First-principles data

orthorhombic KZrF₅ in Immm, No. 71 by r²SCAN+D3(BJ)-ATM → energy of formation -3.77 eV/atom
trigonal ordered Cd₀.₅Hg₀.₅Se in P3m1, No. 156 by Stillinger-Weber (force field) → volume 27.9 Å³/atom
Y2ScInN4 in Pmmm by DFT-HSE06 → lattice constant a 3.362 Å, lattice constant b 4.721 Å, lattice constant c 6.702 Å, density 6.145 g/cm³, mean distance to the nearest neighbour 2.343 Å
monoclinic LuInSb₂O₈ in Cm, No. 8 by DFT-PBEsol → shear modulus (Hill average) 36.99 GPa, Young's modulus (Hill average) 102.0 GPa, Poisson's ratio (Hill average) 0.379, longitudinal speed of sound in a polycrystal 5.489 km/s, transverse speed of sound in a polycrystal 2.425 km/s
hexagonal BaAuSn in P6₃/mmc, No. 194, under biaxial strain of +1.5% in the (112̄0) plane by DFT-PBEsol (remark: without LO-TO splitting) → top optical phonon 155 cm-1
tetragonal CaAl₂S₄ in P4̄2m, No. 111 by DFT-PBEsol (remark: doubtful) → hole mass (harmonic mean over directions) 1.102 m_e
trigonal Sn₃S₂Te₄ in P3m1, No. 156 by rVV10 → density 5.904 g/cm³, mean distance to the nearest neighbour 2.949 Å, lattice constant a 4.231 Å, lattice constant c 16.88 Å, mean distance from the Sn site to its first shell of neighbours 2.942 Å
NiCd2Zn3O6 in R3 by DFT-HSE06 (remark: doubtful) → calculated band gap 1.19 eV
tetragonal ordered Na₀.₂₅Li₀.₅K₀.₂₅I in I4̄2m, No. 121 by DFT-PBEsol → volume 40.5 Å³/atom
hexagonal MgSn₅ in P6̄2m, No. 189, uniaxially strained by +0.75% along [0001] by DFT-r2SCAN → volume 26.0 Å³/atom
orthorhombic ordered Mg₀.₅Cd₀.₂₅Zn₀.₂₅Te₀.₇₅Se₀.₂₅ in Pmm2, No. 25 by DFT-PBEsol (remark: doubtful) → mean electronic relative permittivity 6.979, long-wavelength refractive index (mean over directions) 2.642
A15 Ta3Au in Pm-3n, +0.5% biaxial strain in the (001) plane by TM → volume 17.6 Å³/atom; vs observed: unstrained Ta3Au (Pm-3n): volume = 17.78 Å³/atom (diffraction)
tetragonal TaTi₂AlB in P4/mmm, No. 123 by DFT-r2SCAN → density 6.702 g/cm³, mean distance to the nearest neighbour 2.304 Å, lattice constant a 4.235 Å, lattice constant c 4.345 Å, mean distance from the Ta site to its 2 nearest neighbours 2.172 Å
FePtP in P4/nmm by r²SCAN+SOC → density of states within about 0.2 eV of the Fermi level 0.707 states/eV per atom
tetragonal TaVTi₄Ga₂ in I4/mmm, No. 139, lattice fixed to that of TaVMn₄Ga₂ by DFT-r2SCAN → density of states within about 0.2 eV of the Fermi level 1.163 states/eV per atom
tetragonal Sc₃S₄ in I4/mmm, No. 139, under biaxial strain of -1.6% in the (100) plane by DFT-r2SCAN → volume 19.2 Å³/atom
tetragonal SrC₂ in I4/mmm, No. 139, under biaxial strain of +1% in the (100) plane by DFT-PBEsol → volume 18.8 Å³/atom; vs observed: unstrained SrC2 (I4/mmm): volume = 19.09 Å³/atom (diffraction)
rock-salt ZrC in Fm3̄m, No. 225, under biaxial strain of -1.5% in the (110) plane by DFT-PBEsol → lowest optical phonon at the zone centre (negative if imaginary) 437.5 cm⁻¹
monoclinic AgGaSe₂O₈ in C2/m, No. 12 by DFT-HSE06 → volume 14.2 Å³/atom
hexagonal GaN in P6₃/mmc, No. 194 by DFT-PBEsol → volume 9.6 Å³/atom; vs observed: GaN (P63mc): volume = 11.52 Å³/atom (diffraction)
monoclinic AuSn₂Bi in C2/m, No. 12 by HISS → density of states within about 0.4 eV of the Fermi level 0.421 states/eV per atom
RuPt5 in C2/m by DFT-r2SCAN → lowest optical phonon at the zone centre (negative if imaginary) 83.34 cm⁻¹
orthorhombic MoAl₂Cu in Pmmm, No. 47, lattice fixed to that of MoPt₂Cu by DFT-HSE06 → density of states within about 0.2 eV of the Fermi level 0.416 states/eV per atom, mean Fermi velocity 5.831 10⁵ m/s
monoclinic CdSnSiO₅ in C2/c, No. 15, under an applied pressure of 16 GPa by HSE06+BSE → refractive index at 589 nm with excitons 1.876